Crystal  Symmetry  Case  Functional  Remark  Result  expt.
Ge3La3Sc  P-6m2  (11-20) slab, film thickness 11.7 Å  PW91  doubtful: it includes the strain energy of another functional's geometry  γ_surf 0.9 J m⁻²  -
La2NiS4  I4/mmm  -  DFT (PBE)  without LO-TO splitting  maximum zone-center phonon frequency (no LO-TO splitting) 274 cm^-1  -
SSb3Sc3Se2Te6  -  2D form  HSE06 hybrid DFT  doubtful  electron affinity χ 3.2 eV  -
O3-NaCoO2  R-3m  (11-20) surface, 7.2 Å film  DFT (PBEsol)  -  average nearest-neighbor distance 1.970 Å; slab thickness d between the centres of the outermost atoms 6.449 Å; shortest interatomic contact 1.818 Å  -
NbNiSi  F-43m  Pt substitutional on Ni, 1 of 8 replaced  rVV10  doubtful: it includes the strain energy of another functional's geometry  ΔE_sub -0.3 eV  -
ordered Si2.5Ge0.5N4  I-4  -  r²SCAN+D3(BJ)  -  calculated E_gap 4.2 eV  -
ordered Ge0.5Sn2Si0.5N4  Pm  -  HSE06@PBE  -  calculated E_gap 2.1 eV  -
CdCl2-type cobalt chloride  -  2D form, 2 monolayers  r²SCAN+rVV10  -  largest local magnetic moment (spin contribution) 2.603 Bohr magnetons  -
HfN3NbZr  P3m1  -  SevenNet-0 (machine-learned potential)  -  ΔHf -1.5 eV per atom  -
Al2CMo3  P4132  B substitutional on C, 1 of 4 replaced  MACE-MPA-0 (machine-learned potential)  -  ΔE_sub -0.3 eV  -
ordered Zr0.5Ti0.5Si  Pmn21  neutral vacant Si site (next to 2 Si, 3 Ti and 4 Zr), 32-atom simulation cell  r2SCAN meta-GGA  -  electronic DOS in a window of about ±0.4 eV centered on the Fermi energy 0.481 states/eV per atom  -
Al3Au3Ni2  P4mm  (1 1 0) slab, film thickness 4.6 Å  PET-OMat-S (machine-learned potential)  -  γ_surf 0.8 J m⁻²  -
MoN2Ru  P63/mmc  -  DFT (PBE)  -  mean atomic volume 10 Å³/atom  -
ordered PtS0.5Se1.5  Cm  -  PBE+D3(BJ)  -  electronic DOS in a window of about ±0.4 eV centered on the Fermi energy 0.233 states/eV per atom  -
ordered Mg0.25Zn0.75  P63/mmc  -  PET-OMAD-S (machine-learned potential)  -  elastic stiffness constant C44 29.61 GPa; Poisson's ratio from the Hill-averaged bulk and shear moduli 0.335; polycrystalline longitudinal elastic wave velocity vl 4.118 km/s; transverse acoustic velocity vT in polycrystalline form 2.054 km/s; Debye temperature (elastic) 276.1 K  -
VS2 (vanadium disulfide)  P-3m1  2D form, 3 monolayers  PBE+D3(BJ)  -  work function Φ 5.5 eV  -
MnAs  Pnma  (001) surface, 8.9 Å film  DFT (PBEsol)  -  work function Φ 4.7 eV  -
Ge (germanium)  -  -  DFT (PBE)  -  unit-cell parameter a 5.762 Å; density 5.044 g/cc; average nearest-neighbor distance 2.495 Å; average distance from Ge to its 4 nearest neighbors 2.495 Å  a = 5.658 Å (298 K), density = 5.36 g/cm³ (diamond, 293 K)
L12 Co3Ti  Pm-3m  (1 1 1) slab, film thickness 6.1 Å  DFT (PBE)  doubtful: it includes the strain energy of another functional's geometry  γ_surf 2.3 J m⁻²  -
molysite (ferric chloride)  -  2D form, 2 monolayers  DFT-LDA  not the ground state  net spin moment 1.2 μ_B/atom  -
zinc-blende GaN  F-43m  Ge substituting for Ga, 1 in 16  MACE-MPA-0 (machine-learned potential)  -  ΔE_sub 1.0 eV  -
NiY  -  (001)-oriented film, around 11 angstroms thick, outermost nickel swapped out for chromium  r2SCAN meta-GGA  -  net spin moment 0.5 μ_B/atom  -
Ga2KZn2  P4/nmm  (1 0 0) slab, film thickness 6.7 Å  DFT-LDA  -  work function Φ 3.1 eV  -
AlVO4 (aluminum vanadate)  I-4m2  (1 0 0) slab, film thickness 7.4 Å  PBEsol+U  doubtful: it includes the strain energy of another functional's geometry  γ_surf 0.5 J m⁻²  -
TaNO  C2/m  -  r2SCAN meta-GGA  -  calculated Eg (direct) 2.833 eV  smallest direct gap = 2.59 eV (powder, optical)
BC2P  P2221  (1 1 0) slab, film thickness 5.7 Å  HSE06@PBE  -  valence band maximum below the vacuum level 4.7 eV  -
Mg4Se3Te  Cm  (010) surface, 10.8 Å film  DFT (PBEsol)  -  valence band maximum below the vacuum level 6.0 eV  -
CsI6RbSn  F-43m  -  MACE-MPA-0 (machine-learned potential)  doubtful: the cell and its end members may not have kept one structure  mixing energy relative to Cs2SnI6 and Rb2SnI6 in the Fm-3m structure 0.261 meV/atom  -
WZ gallium arsenide  -  -  r2SCAN meta-GGA  -  calculated Eg (direct) 0.967 eV  GaAs (zincblende, F-43m): band gap = 1.42 eV (297 K, earlier measurement quoted from literature)
ordered Sn0.5Ge0.5  R-3m  -  DFT (PBEsol)  -  electronic DOS in a window of about ±0.4 eV centered on the Fermi energy 0.180 states/eV per atom  -
rock-salt holmium nitride  -  -  DFT (PBEsol)  not the ground state  net spin moment 2.0 μ_B/atom  saturation moment per atom = 4.6 μB (0 K)
ordered PbS0.5Se0.5  Pmn21  (1 0 0) slab, film thickness 6.4 Å  DFT (PBEsol)  -  electron affinity χ 4.0 eV  -